Compound; Symmetry; System; Method; Remark; Result; lab value
tetragonal ordered Ge0.9Sn0.1; I-4; +1.6% biaxial strain in the (001) plane, other dimensions held; r²SCAN; -; "mean distance to the nearest neighbour 2.503 Å; shortest distance from Ge to its first shell of neighbours 2.485 Å; longest distance from Ge to its first shell of neighbours 2.649 Å"; -
HfZrSiO6; P3m1; -; MACE-MPA-0 (machine-learned potential); without LO-TO splitting; top optical phonon 794 cm-1; -
tetragonal InAg4Sc5; P4/mmm; -; mBEEF; -; volume 21 Å³/atom; -
monoclinic Ga3Al2N3As2; C2; +3% biaxial strain in the (001) plane, other dimensions held; r²SCAN; -; "energy relative to the unstrained cell 24.25 meV/atom; mean in-plane stress, positive in tension 8.320 GPa"; -
trigonal Al2In; P-3m1; -; r²SCAN; without LO-TO splitting; top optical phonon 269 cm-1; -
cubic TiScPbBaO6; F-43m; -; GGA-PBEsol; -; energy of formation -2.6 eV/atom; -
tetragonal ordered GaP0.875Sb0.125; I-42m; +1.6% biaxial strain in the (001) plane; HSE; -; "lattice constant a 5.629 Å; lattice constant c 21.84 Å; density 4.302 g/cm³; mean distance to the nearest neighbour 2.396 Å; shortest distance from Sb to its first shell of neighbours 2.576 Å; longest distance from Sb to its first shell of neighbours 2.576 Å"; -
Fe3Al5; P4/mmm; -; GGA-PBEsol; -; "shear modulus (Hill average) 106.1 GPa; Young's modulus (Hill average) 261.7 GPa; elastic constant C11 283.1 GPa; elastic constant C12 118.2 GPa; elastic constant C13 113.8 GPa; elastic constant C33 222.1 GPa"; -
monoclinic Sc4PbBaO8; Pm; -; r²SCAN; -; volume 18 Å³/atom; -
monoclinic In2YbO4; C2/m; +3% shear strain between [0001] and [1-100]; GGA-PBEsol; doubtful: it relaxed to a cell whose proportions differ from the given one's by over 8%; mean electron mass 0.20 m_e; -
triclinic C4H5BrClN3; P-1; -; HSE06+D3(BJ); -; calculated smallest direct gap 3.478 eV; -
tetragonal TaZr5Si4; P4/m; +1.2% biaxial strain in the (001) plane; r²SCAN; -; "lattice constant a 7.059 Å; lattice constant c 3.696 Å; density 6.757 g/cm³; mean distance to the nearest neighbour 2.639 Å; shortest distance from Si to its first shell of neighbours 2.464 Å; longest distance from Si to its first shell of neighbours 2.857 Å"; -
rhombohedral AuIrBa2; R3m; -2.4% biaxial strain in the (0001) plane; LDA; -; "mean Fermi velocity 2.411 10⁵ m/s; energy relative to the unstrained cell 16.35 meV/atom; mean in-plane stress, positive in tension -3.250 GPa"; -
trigonal Sn3TaSSe7; P3m1; -; rVV10; -; volume 26 Å³/atom; -
3C-SiC; F-43m; +2% biaxial strain in the (111) plane; GW (G₀W₀@PBE); -; calculated band gap 2.1 eV; unstrained SiC (3C, F-43m): band gap = 2.2 eV (bulk)
tetragonal MnLaSb2; P4/nmm; -; r²SCAN; -; "density of states within about 0.2 eV of the Fermi level 0.754 states/eV per atom; largest spin moment on one atom 4.046 μB"; -
tetragonal Pt3CrY2Si4; P-4m2; -; r²SCAN; -; "transverse speed of sound in a polycrystal 2.672 km/s; elastic Debye temperature 345.8 K"; -
ScCo2Sn; Fm-3m; -; PBEsol+DMFT; -; "largest lasting moment of a d shell in the paramagnet 0.465 μB; largest instantaneous moment of a d shell 1.421 μB; mass enhancement of the quasiparticles 1.970"; -
B20 AlPt; -; -; r²SCAN; -; "lattice constant a 4.878 Å; density 12.71 g/cm³; mean distance to the nearest neighbour 2.604 Å"; a = 4.863 Å (FeSi type, powder XRD with LaB6 standard), density = 12.8 g/cm³ (X-ray)
orthorhombic CoNa2Se2; Ibam; spins parallel; LDA; -; "density of states within about 0.4 eV of the Fermi level 0.779 states/eV per atom; spin polarisation near the Fermi level -4.49 %; largest spin moment on one atom 0.833 μB"; -
orthorhombic Pb5In7; Pmm2; +1.5% biaxial strain in the (001) plane; r²SCAN+SOC; doubtful; energy relative to the unstrained cell 1.689 meV/atom; -
cubic BiInHf6; Pm-3; -; HSE; -; calculated band gap 0.0 eV; -
tetragonal Cu4Sc3; I4/mmm; -0.8% biaxial strain in the (001) plane; GAM; -; net moment 0.1 μB/atom; -
MgAl2SnO6; P-3m1; -; GW (G₀W₀@HSE06); -; "onset of strong absorption (10 per μm) 7.421 eV; reflectance at 589 nm 6.616 %; refractive index at 589 nm 1.693; extinction coefficient at 589 nm 0.000; refractive index at 193 nm 1.819; extinction coefficient at 193 nm 0.093"; -